Simulation summary

Crystal, Symmetry, Case, Method, Remark, Result, experiment
GeV3OS4, Pbam, -, r2SCAN+rVV10, -, cell volume per atom 16 Å^3/atom, -
sodium hexafluoroaluminate, P21/c, -, r2SCAN0, -, cell volume per atom 11 Å^3/atom, volume = 11.74 Å³/atom (diffraction)
Mo9Ge, P-1, -, DFT-r2SCAN, -, cell volume per atom 16 Å^3/atom, -
La7B, Cmcm, -, DFT-r2SCAN, -, formation energy from the elements -0.1 eV per atom, -
RhGa3P2, P63/mmc, -, r2SCAN+rVV10, -, ρ 6.12 g/cm³; energy relative to competing phases 368 meV atom⁻¹; atomization energy per atom 3.89 eV per atom; density of states at the Fermi level 0.30 per eV per atom, -
Ti2TcO6, P-421m, -, r2SCAN+U, -, formation energy from the elements -2.8 eV per atom, -
zinc tin antimonide, Pmma, -, r2SCAN+rVV10, -, bulk elastic modulus 49 GPa, "ZnSnSb2 (I-42d): bulk modulus = 52.6 GPa (polycrystal, from pulse-echo speeds of sound extrapolated to zero porosity)"
PbZr3O2, C2/m, -, DFT-r2SCAN, -, net magnetic moment μ 0.0 μB/atom, -
silver indium sulfide (011) surface, Pnma, -, DFT-r2SCAN, perhaps lowered by a distortion, surface formation energy 0.4 J m-2, -
Co2Rh4Be2Al3, I4/mmm, "double counting: fixed, bands: pbesol, kelvin: 600", "PBEsol+DMFT at 600 K with a fixed double counting, paramagnetic", -, band gap of the paramagnetic state from DMFT 0.0 eV; DMFT mass enhancement 2.24; DMFT electronic specific heat coefficient per formula unit 71.0 mJ/(mol K²); largest long-lived local moment along one axis in paramagnetic DMFT 0.82 μB; largest single-axis instantaneous local moment from dynamical mean-field theory 1.58 μB, -
Mg8VO9, I4/mmm, -, DFT-r2SCAN, -, formation energy from the elements -2.9 eV per atom, -
Mn4BeAlB4, Pmma, "double counting: fixed, bands: pbesol, kelvin: 600", PBEsol+DMFT at 600 K with a fixed double counting, -, magnetic-ion contribution to the states at the poorer edge of the DMFT gap (0 if there is no gap or a wide band sets it) 0.00 %, -
Cu4O, C2/m, -, DFT-r2SCAN, -, cell volume per atom 11 Å^3/atom, -
ScSi3N5, P21/m, -, DFT-r2SCAN, -, net magnetic moment μ 0.0 μB/atom, -
InAl3N4, P21, -, DFT-r2SCAN, -, ρ 4.55 g/cm³; energy relative to competing phases 16 meV atom⁻¹; atomization energy per atom 5.27 eV per atom, -
Ba2CaCoFe2F14, C2/c, -, r2SCAN+U, -, "E(trial's own order) − E(lowest order found, collinear or not) 0.0 meV per magnetic atom; energy lowering due to spin noncollinearity with the structure frozen 0.0 meV per magnetic atom; energy gain of noncollinear order over the lowest collinear state 0.0 meV per magnetic atom; E(lowest coplanar or collinear) − E(noncoplanar) 0.0 meV per magnetic atom; energy gain of the most stable spin configuration, collinear or otherwise, over ferromagnetic alignment 17 meV per magnetic atom; magnetization allowing for noncollinear spins 0.30 T", -